First-principles data

With HSE06, we obtain for Au2CdSiTe4 in #121 a theoretical energy gap of 0.4 eV.

With mBEEF, we obtain for AgAu6Li in #65 a mean density of states in a window of roughly ±0.4 eV centred on EF of 0.254 states/eV per atom and a ΔH_mix relative to Au3Ag (I4/mmm) and Au3Li (I4/mmm) of 6.810 meV atom⁻¹.

With r²SCAN, we obtain for B2 nickel monoaluminide (+2% uniaxial deformation along [110]) a mean atomic volume of 12 Å³ per atom. Experimentally, unstrained NiAl (Pm-3m) has a volume of 11.96 Å³/atom (diffraction).

With WC, we obtain for Cs2NaZnF6 in Fm-3m a theoretical energy gap of 0.0 eV.

Calculations on GaAlN2 in R3m (+1.2% biaxial strain in the (0001) plane) with PBEsol yield an E_strain of 4.116 meV atom⁻¹ and an average in-plane stress (tensile positive) of 5.342 GPa.

Calculations on Mo3Se2Te6Ti in #156 (under uniaxial strain of +2% in the [1-100] direction, other dimensions fixed) with LAK yield a mean density of states in a window of roughly ±0.4 eV centred on EF of 0.225 states/eV per atom.

With PET-OMat-S (machine-learned potential), we obtain for BeS2Zn in #115 ((001) in-plane biaxial strain of -1.5%) a mean atomic volume of 17 Å³ per atom.

Calculations on H6IrNaPb in #156 with PBEsol yield a theoretical energy gap of 1.8 eV.

Calculations on GaAl2P2Sb in I-4m2 (+1% biaxial strain in the (001) plane) with PET-OMat-S (machine-learned potential) yield a mean atomic volume of 24 Å³ per atom.

Calculations on ordered BaSe0.5Te0.5 in #123 with revPBE0 yield a mean atomic volume of 41 Å³ per atom.

Calculations on Ge3SeTe2 in #156 (+2.4% biaxial strain parallel to (0001), zero out-of-plane strain) with LDA (remark: without LO-TO splitting) yield a top zone-centre optical mode of 180 1/cm.

With PBEsol, we obtain for Ca2LaFeO6 in Fm-3m (remark: not the ground state; doubtful: two programs disagree under PBEsol) a softest optical mode frequency at q = 0 (negative if unstable) of -222.5 1/cm.

Calculations on VNi5 in C2/m (+1.5% uniaxial strain along [001]) with MEAM (force field) yield a softest optical mode frequency at q = 0 (negative if unstable) of 159.7 1/cm.

With PBEsol, we obtain for CdO6SeZr in #149 (remark: doubtful) a hole eff. mass (directional harmonic avg.) of 2.903 m_0.

Calculations on ordered Sr3Si0.5Ge0.5O in #44 with HISS yield a theoretical energy gap of 0.7 eV.

With PBEsol, we obtain for ordered CsSi0.5Ge0.5H3 in #6 an average electron effective mass of 0.81 m_0.

Calculations on AlB6Mg2 in #166 with r²SCAN yield a bulk modulus B of 172 GPa.

With PET-OMAD-S (machine-learned potential), we obtain for Ca2S4TeZn3 in #160 a formation energy from the elements of -1.0 eV/atom.

Calculations on PbBr3 in C2/m (+2.25% shear strain between [100] and [010]) with evGW0@PBEsol yield a theoretical energy gap of 3.4 eV.

Calculations on ordered In0.5Ga0.5P0.5Sb0.5 in #11 with r²SCAN yield a mean density of states in a window of roughly ±0.2 eV centred on EF of 0.326 states/eV per atom.

With DSH, we obtain for Mg6O8Ti in #225 (+1.5% uniaxial deformation along [001]) a theoretical energy gap of 7.7 eV.

Calculations on alpha-titanium tribromide with PBEsol+SOC yield a theoretical energy gap of 0.0 eV.

Calculations on ClF2K3 in #71 with LDA yield a mean atomic volume of 22 Å³ per atom.

With PET-OMAD-S (machine-learned potential), we obtain for La4O4STe in #65 a bulk modulus B of 63 GPa.

With PET-OMat-S (machine-learned potential), we obtain for IrLuSi3 in #107 a formation energy from the elements of -0.7 eV/atom.

Calculations on B6ScW2 in #191 with PET-OMat-S (machine-learned potential) yield a Voigt–Reuss–Hill shear modulus of 165.2 GPa, an E_VRH of 409.3 GPa, a C11 of 527.6 GPa, a C12 of 103.7 GPa, a C13 of 198.3 GPa and a C33 of 319.7 GPa.

With r²SCAN, we obtain for alpha-zinc diphosphide (-1.5% uniaxial deformation along [001]) an E_strain of 1.498 meV atom⁻¹ and a σ (uniaxial, tension positive) of -1.618 GPa.

Calculations on SrSnTe2 in R-3m with r²SCAN yield a hole eff. mass (directional harmonic avg.) of 0.333 m_0.

With PBEsol, we obtain for ordered In0.8Ga0.2As0.2Sb0.8 in #160 (3 GPa) a mean atomic volume of 30 Å³ per atom.

With PBEsol, we obtain for Ba2SrAl2As4 in C2/m a mean atomic volume of 27 Å³ per atom.

Calculations on LaScSi2 in #38 with HSE12 yield a mean atomic volume of 22 Å³ per atom.

Calculations on Ge2Si in #141 ((110) in-plane biaxial strain of -1%) with r²SCAN yield a lattice parameter a of 3.948 Å, a lattice parameter c of 16.55 Å, a crystallographic density Dx of 4.465 g/cm³, an average nearest-neighbor distance of 2.394 Å, a distance from silicon to the closest atom in its first coordination shell of 2.394 Å and a maximum distance from Si to its first-shell neighbors of 2.394 Å.